First-principles data

compound  space group  case  method  remark  result  experimental value
HgPb4Rh  I422  -  DFT-PBE  -  volume 26.2 Å³ per atom  -
ordered Mg0.5Zn0.5Se  P-4m2  -  DFT-PBEsol  -  formation energy -0.93 eV per atom  -
B2 CuZr  -  +1% uniaxial strain along [110]  DFT-PBEsol  -  density of states within about 0.2 eV of the Fermi level 1.343 states/eV per atom; mean Fermi velocity 3.058 10⁵ m/s; energy relative to the unstrained cell 0.176 meV/atom; uniaxial stress, positive in tension 0.621 GPa  -
ordered Hg0.125Zn0.875Te  Pm  -  RPBE  -  formation energy -0.41 eV per atom  -
Al3AsSb2  Imm2  -  PET-OMat-S (machine-learned potential)  -  volume 27.8 Å³ per atom  -
YBa2Cu3O7  Pmmm  +0.5% biaxial strain in the (001) plane  DFT-r2SCAN  -  longest distance from O to its first shell of neighbours 1.965 Å; strain normal to the (001) plane -0.395 %  -
yavapaiite-type BaGeO8P2  -  -2% uniaxial strain along [100]  DFT-PBE  -  electron effective mass 0.64 electron masses  -
Ag2CuAl9  P4/mmm  +0.8% biaxial strain in the (001) plane  PET-OMat-S (machine-learned potential)  -  volume 16.4 Å³ per atom  -
ordered In0.4Ga0.2Al0.4P  Cm  -  MACE-MPA-0 (machine-learned potential)  without LO-TO splitting  highest zone-center phonon 415 cm⁻¹  -
orthorhombic GeNi  Pnma  -  PET-MAD-S 1.6 (machine-learned potential)  -  volume 13.3 Å³ per atom  volume 13.40 Å³/atom (diffraction)
HfO8Sn3  C222  -  r2SCAN+D3(BJ)-ATM  -  electron effective mass 0.34 electron masses  -
As3Ga5InP3  Pm  -  PBE0@PBE  -  calculated band gap 2.16 eV  -
Al4Ga2N3Sb3  P3m1  at 1.5 GPa  r2SCAN+rVV10  -  volume 17.2 Å³ per atom  -
Cd2SeTe  R3m  -  DFT-r2SCAN  -  elastic constant C33 73.43 GPa; elastic constant C44 12.44 GPa; Poisson's ratio (Hill average) 0.354; longitudinal speed of sound in a polycrystal 3.388 km/s; transverse speed of sound in a polycrystal 1.611 km/s; elastic Debye temperature 170.0 K  -
Li2ClI  P3m1  -  DFT-PBEsol  -  formation energy -1.58 eV per atom  -
ordered PtNi3Ge0.5Si3.5  Pm  at 10 GPa  DFT-r2SCAN  -  density of states within about 0.4 eV of the Fermi level 0.257 states/eV per atom  -